Compound & Symmetry & Case & Functional & Remark & Average volume per atom [Å³ per atom] & experiment \\
\hline
ZnAl2O4 spinel & Fd-3m & +0.75% uniaxial strain along [111] & rigid-ion Morse (force field) & - & 9.4 & unstrained ZnAl2O4 (Fd-3m): volume 9.44 Å³/atom (diffraction) \\
RuNiGe2 & Pmn21, orthorhombic & at 5 GPa & PBEsol & - & 13.6 & - \\
Co2RuPd2Si5 & P4mm, tetragonal & - & MACE-MPA-0 (machine-learned potential) & doubtful: it relaxed to a cell whose proportions differ from the given one's by over 8% & 12.5 & - \\
zinc blende Si0.5Sn0.5 & - & - & GFN1-xTB (tight binding) & - & 27.5 & - \\
Cd4ZnTe5 & Cm & -1.5% biaxial strain in the (001) plane & Stillinger-Weber (force field) & - & 32.2 & - \\
PbMnTi2O6 & P4/mmm & - & PBEsol & - & 11.5 & - \\
C54 titanium digermanide & Fddd, orthorhombic & - & PBE & - & 16.2 & volume 15.97 Å³/atom (diffraction) \\
AlNbO4 (aluminum niobate) & Imm2, orthorhombic & - & PBEsol & - & 16.8 & - \\
Pb2ZrNbO6 & Fm-3m, cubic & - & SevenNet-0 (machine-learned potential) & - & 14.4 & - \\
Ga3Al3As5Sb & P3m1, trigonal & (10-10) plane strained biaxially by +1.5% & SevenNet-l3i5 (machine-learned potential) & - & 25.3 & - \\
ordered Ge0.5Si0.5O2 & C2, monoclinic & +2.4% uniaxial strain parallel to [100] & SevenNet-l3i5 (machine-learned potential) & - & 16.6 & - \\
Ag2SeP & R-3m, rhombohedral & - & PBE+D3 & - & 18.8 & - \\
TaNb5N6 & P-62m & +0.8% biaxial strain in the (0001) plane & LDA & - & 10.6 & - \\
Cd2V2O7 & C2/m & -3.6% biaxial strain in the (001) plane & PET-MAD-S 1.6 (machine-learned potential) & - & 13.7 & unstrained Cd2V2O7 (P-1): volume 12.79 Å³/atom (296 K, diffraction) \\
ScAlN2 & P3m1 & - & PET-OMAD-S+D3(BJ) (machine-learned potential) & - & 12.0 & - \\
ScZnTlC2 & P-4m2 & at 10 GPa & PBE & - & 15.2 & - \\